At the r2SCAN level, monoclinic Rh48ScW23 [Pm, No. 6] (non-spin-polarized) shows an atomic volume of 14.3 Å3/atom.
According to r²SCAN+rVV10, orthorhombic Ag2Bi2La [Cmcm, No. 63] has an atomic volume of 25.8 Å3/atom.
According to r2SCAN, rhombohedral magnesium orthosilicate [R-3, No. 148] (non-spin-polarized) has an atomic volume of 12.4 Å3/atom. Experiment gives Mg2SiO4 (Pnma) a volume of 10.34 Å³/atom (diffraction).
According to r2SCAN, rhombohedral Cu3Mg2Os [R-3m, No. 166] has an atomic volume of 14.5 Å3/atom.
According to r²SCAN+U, monoclinic Ga4O9V2 [C2/m, No. 12] has an atomic volume of 10.8 Å3/atom.
At the r2SCAN level, monoclinic lithium monoarsenide [P21/c, No. 14] shows an atomic volume of 18.1 Å3/atom. In experiments on it, the volume is 18.01 Å³/atom (diffraction).
At the r2SCAN level, tetragonal Be2CuGaTe4 [I-42m, No. 121] shows an atomic volume of 24.9 Å3/atom.
According to r2SCAN, monoclinic zinc arsenate [P21/c, No. 14] has an atomic volume of 13.2 Å3/atom. Experiment gives it a volume of 13.25 Å³/atom (diffraction).